First-principles data

orthorhombic gallium(III) selenide [Imm2, orthorhombic]
functional: revTPSS
calculated minimum direct band gap: 0.954 eV
lab value: Ga2Se3 (α, sphalerite, F-43m): smallest direct gap 2.1 eV

ordered Al0.5In1.5S3 [Cm, monoclinic]
functional: HSE
ρ_calc: 3.197 g/cm3
mean nearest-neighbour distance: 2.337 Å
lattice parameter a: 12.99 Å
cell parameter along the b axis: 7.306 Å
c-axis lattice parameter: 7.051 Å
angle β between the conventional lattice vectors a and c: 118.9 °

ordered LiMg0.5Zn0.5 [Fm-3m, cubic]
functional: LAK
density of states within about 0.2 eV of the Fermi energy: 0.328 states/eV per atom
mean magnitude of the group velocity on the Fermi surface: 10.29 10⁵ m/s

ordered Sn0.2Ge0.8 [R3m, rhombohedral], at 1.5 GPa
functional: r²SCAN
density of states within about 0.2 eV of the Fermi energy: 0.027 states/eV per atom

silicon tetrabromide [I-42m, tetragonal], at 2 GPa
functional: HSE06+D3
remark: without LO-TO splitting
highest phonon wavenumber at q = 0 (without LO–TO splitting): 487 cm-1

ordered Rb0.5K0.5MgSb [P4mm, tetragonal]
functional: PBEsol+D3(BJ)
calculated minimum direct band gap: 1.282 eV

SiGe [P3m1], +4.5% biaxial strain in the (0001) plane, other dimensions held
functional: GGA-PBEsol
remark: without LO-TO splitting
highest phonon wavenumber at q = 0 (without LO–TO splitting): 377 cm-1
lab value: Si0.5Ge0.5 (diamond-type random alloy, Fd-3m): highest zone-centre phonon 490 cm⁻¹ (film, 300 K, Raman scattering)

Ca2ZrO4 [Pbam]
functional: SevenNet-l3i5 (machine-learned potential)
formation energy from the elements: -3.17 eV atom⁻¹

Ta4MnCo [I422]
functional: GGA-PBEsol
ρ_calc: 15.15 g/cm3
mean nearest-neighbour distance: 2.565 Å
lattice parameter a: 6.026 Å
c-axis lattice parameter: 5.057 Å
average of the 10 shortest interatomic distances from the Mn site: 2.572 Å

cubic perovskite barium metaplumbate
functional: MS-PBEl
volume per atom: 16.4 Å³ per atom
lab value: BaPbO3 (C2/m): volume 15.47 Å³/atom (diffraction)

Al [I4/mmm]
functional: vdW-DF3-opt1
density of states within about 0.2 eV of the Fermi energy: 0.438 states/eV per atom

ZnIr2Mo [Cmmm, orthorhombic]
functional: optB86b-vdW
calculated energy gap: 0.00 eV

1T-niobium ditelluride, at 2 GPa
functional: r2SCAN+D3(BJ)
density of states within about 0.2 eV of the Fermi energy: 0.616 states/eV per atom
mean magnitude of the group velocity on the Fermi surface: 4.691 10⁵ m/s

SrCaAuAl [Amm2], on the lattice of SrCaAuZn
functional: r²SCAN
bulk resistivity at room temperature: 33.8 micro-ohm cm

SnW2P [P4mm, tetragonal]
functional: GGA-PBEsol
minimum optical phonon frequency ω_min at the Γ point (imaginary modes negative): 114.9 cm-1

CdHg2Zn2Te5 [R3m]
functional: DD-r2SCANH+SOC
calculated minimum direct band gap: 0.652 eV